compound  symmetry  case  theory  remark  result  experimental value
SnSSe  -  freestanding sheet  r²SCAN  -  lattice parameter a 3.755 Å; b lattice parameter 6.491 Å; average distance from each atom to its closest neighbor 2.625 Å; separation of the outermost nuclei along the surface normal 3.211 Å  -
InB3Sb4  R3m  -  PBE  -  ΔH_f 0.37 eV atom⁻¹  -
wurtzite gallium monoarsenide  P63mc  biaxial ε_∥ = +2.4%, (0001) plane  Tersoff (force field)  -  softest optical mode frequency at q = 0 (negative if unstable) 101.3 cm^-1  -
MgGeAs2  Pna21  -  SevenNet-l3i5 (machine-learned potential)  -  softest optical mode frequency at q = 0 (negative if unstable) 49.60 cm^-1  -
D022 zirconium trialuminide  I4/mmm  -  PBE  without LO-TO splitting  highest phonon wavenumber at q = 0 (without LO–TO splitting) 332 cm^-1  -
PbAl2HfO6  Imm2  -  SevenNet-l3i5 (machine-learned potential)  -  ΔH_f -2.60 eV atom⁻¹  -
PtAs2  Pa-3  -  PBEsol  -  density 10.71 g cm⁻³; average distance from each atom to its closest neighbor 2.448 Å; lattice parameter a 5.980 Å; average nearest-neighbor distance at the 4-coordinate As site 2.477 Å  density 10.778 g/cm³ (pyrite, 298 K, X-ray diffraction), a = 5.975 Å (cubic pyrite, powder X-ray diffraction refinement)
tin(II) oxide (SnO)  P63mc  -  LDA  -  volume per atom 19.2 Å³ per atom  SnO (P4/nmm): volume 17.46 Å³/atom (diffraction)